Task: estimate the r2SCAN+D3(BJ) result for Ba2SH2 [P-3m1] (at 6 GPa).
Answer: static dielectric constant 8.9

Task: estimate the DFT (r2SCAN) result for Mg2SnTe2Se2 [P2] (at 6 GPa).
Answer: cell length a 5.810 Å, lattice constant b 5.667 Å, lattice parameter c 5.832 Å, density ρ 5.019 g/cm3, ⟨d_NN⟩ 2.564 Å and average Mg-site bond length (4 nearest neighbors) 2.601 Å

Q: What does MACE-MPA-0+D3(BJ) (machine-learned potential) give for SrCa2Te3 [P-3m1]?
A: The formation energy is -1.72 eV/atom.

Q: What does r2SCAN+SOC give for CaAl2GaSi [I4mm] (on the lattice of BaAl2GaSi)?
A: The N(E) within ~0.2 eV of E_F is 0.365 states/eV per atom.

Task: estimate the HISS+SOC result for wurtzite CdS [P63mc].
Answer: V/N 25.0 Å³/atom
In experiments on it, the volume is 25.12 Å³/atom (diffraction).

Task: estimate the SCAN result for Ir2CuZn3 [Cmmm] (remark: doubtful: it includes the strain energy of another functional's geometry).
Answer: formation energy -0.16 eV/atom

Task: estimate the DFT-PBEsol result for FrRbAg2Te2 [P-3m1].
Answer: minimum optical phonon frequency ω_min at the Γ point (imaginary modes negative) 34.77 cm⁻¹

Q: What does PET-OMAD-S (machine-learned potential) give for Ta4Mo [R-3m]?
A: The minimum optical phonon frequency ω_min at the Γ point (imaginary modes negative) is 108.8 cm⁻¹.